Calculated properties

DFT-HSE06 run on Sc₆Sn₂O [#225], V_Sn× defect, 36-atom cell, chemical potentials of the pure elements (remark: doubtful: it includes the strain energy of another functional's geometry) finished: defect formation energy = 3.8 eV
N12 run on VMoN₂ [#25] finished: density of states N(E) averaged over approximately E_F ± 0.4 eV = 0.491 states/eV per atom
DFT-PBEsol run on Zr₃N₂ [#71] finished: bulk elastic modulus = 195 GPa
DFT-HSE06 run on Ru₃PtAl₄ [#166], (112̄0) facet, 8.4 Å thin film finished: calculated band-gap energy = 0.0 eV
DFT-r2SCAN run on ordered FeGa₀.₅Al₀.₅ [#225], Al_Ga× defect, cell size N_atoms = 32 finished: density of states N(E) averaged over approximately E_F ± 0.4 eV = 0.933 states/eV per atom, spin polarization near E_F = -65.21 %, total spin magnetic moment of the cell = 34.37 Bohr magnetons, maximum atom-resolved spin moment = 2.435 Bohr magnetons
TM run on AlB2-type BaGa₂ [#191], (112̄0) facet, 13.1 Å thin film finished: E_vac − E_F = 3.1 eV
MACE-MPA-0 (machine-learned potential) run on BaCaAg2As2 [P-3m1], Au substituting for Ag, 1 in 8 finished: substitution energy E_sub = -0.3 eV
SOGGA run on Ru [#166], Hᵢ× defect, 36-atom cell, chemical potentials of the pure elements (remark: doubtful: it includes the strain energy of another functional's geometry) finished: defect formation energy = -0.1 eV
SevenNet-l3i5+D3(BJ) (machine-learned potential) run on LaAlSiO₅ [#15] finished: mean atomic volume = 11 Å^3/atom
optB88-vdW run on Pb₂CdS₂Se [#1] (remark: doubtful) finished: reciprocal of the direction-averaged inverse hole effective mass = 0.478 m0
PET-MAD-S 1.6 (machine-learned potential) run on Ti₃CN₂ [#129], V_Ti× defect (next to 6 N), 48-atom cell, chemical potentials of the pure elements finished: defect formation energy = 3.7 eV
DFT-r2SCAN run on Ca₄Ir [#141] finished: cell length a = 9.045 Å, c lattice constant = 8.210 Å, calculated density = 3.486 g/cm³, average nearest-neighbor distance = 2.796 Å, minimum atomic pair distance r_min = 2.796 Å
DFT (LDA) run on Hf₃Zr₃CN₅ [#156], V_N× defect (site 5 of 5), 36-atom cell, chemical potentials of the pure elements (remark: doubtful: it includes the strain energy of another functional's geometry) finished: defect formation energy = 4.3 eV
DFT-PBEsol run on MnAl [#221], (110) facet, 6.2 Å thin film finished: net magnetic moment μ = 1.3 μ_B/atom
DFT-HSE06 run on Sc₅Al₃ [#123], (110) facet, 8.8 Å thin film finished: density of states N(E) averaged over approximately E_F ± 0.2 eV = 0.741 states/eV per atom
mBEEF run on Cr3Si-type V₃Ni, Pb_Ni defect, site fraction 1/8 finished: density of states N(E) averaged over approximately E_F ± 0.4 eV = 1.277 states/eV per atom
DFT-r2SCAN run on ordered Mg₀.₇₅Zn₀.₂₅O [#12], V_Mg× defect (site 3 of 3), cell size N_atoms = 32 finished: maximum atom-resolved spin moment = 0.315 Bohr magnetons
HISS run on WMo2S5Te, neutral S vacancy (site 2 of 5) in a sheet, 27-atom cell finished: calculated largest eigenvalue gap in the neighborhood of the Fermi level = 1.531 eV, calculated highest occupied to lowest unoccupied eigenvalue gap = 1.531 eV
PET-MAD-S 1.6 (machine-learned potential) run on HfZrSbAs [#164], (112̄0) facet, 3.9 Å thin film finished: surface energy σ = 1.1 J m⁻²
DFT-r2SCAN run on 3R-AgAlO₂, Cr_Ag defect, doped with 14.3% chromium (remark: doubtful) finished: maximum atom-resolved spin moment = 3.458 Bohr magnetons
r2SCAN+D3(BJ) run on TaSn₂S₆ [#12], two-dimensional crystal, 2-layer finished: average nearest-neighbor distance = 2.498 Å, thickness d from the bottommost to the topmost atom = 8.935 Å, mean layer spacing = 5.886 Å
DFT-r2SCAN run on InGaS₃ [#169] finished: cell length a = 6.777 Å, c lattice constant = 18.06 Å [expt.: a = 6.6, c = 17.9 Å (hexagonal, single crystal, 100 K, single-crystal X-ray diffraction)]
PET-OMat-S (machine-learned potential) run on Co₂AgCu [#160], (112̄0) facet, 5.2 Å thin film finished: surface energy σ = 1.5 J m⁻²
GFN1-xTB (tight binding) run on TiSi4C5 [Imm2] finished: calculated largest eigenvalue gap in the neighborhood of the Fermi level = 0.924 eV, calculated highest occupied to lowest unoccupied eigenvalue gap = 0.924 eV